trigonal ordered In0.25Al0.75N (space group No. 156), -1.2% strain applied along the [0001] axis
functional: DFT-PBEsol
min. optical phonon freq. at Γ (imag. as negative): 93.78 cm^-1

RuCo7 (space group Amm2)
functional: SevenNet-l3i5 (machine-learned potential)
min. optical phonon freq. at Γ (imag. as negative): 89.96 cm^-1

cubic SrTiO3 (space group Pm-3m), at 16 GPa
functional: DFT-PBE
min. optical phonon freq. at Γ (imag. as negative): 123.7 cm^-1
average high-frequency dielectric constant: 6.192
n∞ (orientational average): 2.488
optical birefringence (extraordinary minus ordinary): 0.000
experiment: SrTiO3 (Pm-3m) at ambient pressure: electronic permittivity 5.8 (powder, infrared reflectivity fit), refractive index 2.49 (average index); SrTiO3 (phase not stated) at ambient pressure: size of the birefringence 0.0024 (single crystal, fully 18O-substituted, approximate low-temperature maximum, under 1.40 kV/cm along [110], rotating analyzer)

tetragonal MnMg7As4 (space group No. 111)
functional: MACE-MPA-0 (machine-learned potential)
min. optical phonon freq. at Γ (imag. as negative): -62.16 cm^-1

rhombohedral ordered ZnSe0.5Te0.5 (space group No. 160), (0001) biaxial strain, ε = +1%
functional: DFT-PBEsol
min. optical phonon freq. at Γ (imag. as negative): 44.44 cm^-1

rhombohedral TiHf4C2N3 (space group No. 160)
functional: DFT-PBEsol
min. optical phonon freq. at Γ (imag. as negative): 84.25 cm^-1

trigonal ordered Ge0.375Si0.625 (space group No. 156), (0001) biaxial strain, ε = -1%
functional: PET-MAD-S 1.6 (machine-learned potential)
min. optical phonon freq. at Γ (imag. as negative): 68.23 cm^-1

monoclinic In2CuAuO4 (space group No. 12)
functional: MACE-MPA-0+D3(BJ) (machine-learned potential)
min. optical phonon freq. at Γ (imag. as negative): 64.07 cm^-1

HfPdSi (space group Pnma), at 5 GPa
functional: DFT-PBE
min. optical phonon freq. at Γ (imag. as negative): 97.76 cm^-1

orthorhombic Al2GaAsSb2 (space group No. 44)
functional: DFT-PBEsol
min. optical phonon freq. at Γ (imag. as negative): 60.92 cm^-1

RuPt (space group P4/mmm), +1.6% biaxial strain in the (001) plane, other dimensions held
functional: WC
min. optical phonon freq. at Γ (imag. as negative): 152.2 cm^-1

rhombohedral ordered Ta0.5Nb0.5Si (space group No. 166)
functional: PET-OMAD-S (machine-learned potential)
min. optical phonon freq. at Γ (imag. as negative): 92.22 cm^-1

tetragonal AlCuTi2 (space group No. 123)
functional: PET-OMAD-S (machine-learned potential)
min. optical phonon freq. at Γ (imag. as negative): 88.16 cm^-1

trigonal Hg2Cd2S3Se (space group No. 156), (10-10) biaxial strain, ε = +2%
functional: Stillinger-Weber (force field)
min. optical phonon freq. at Γ (imag. as negative): 43.12 cm^-1

trigonal Ga2CCl2 (space group No. 164)
functional: DFT (LDA)
min. optical phonon freq. at Γ (imag. as negative): 77.83 cm^-1

Sc2O3 (space group R-3c)
functional: DFT-PBE
min. optical phonon freq. at Γ (imag. as negative): 194.8 cm^-1
average high-frequency dielectric constant: 4.777
n∞ (orientational average): 2.186
optical birefringence (extraordinary minus ordinary): -0.083
experiment: Sc2O3 (Ia-3): electronic permittivity 4 (from n squared); Sc2O3 (cubic, Ia-3): refractive index 1.9943 (at 589 nm)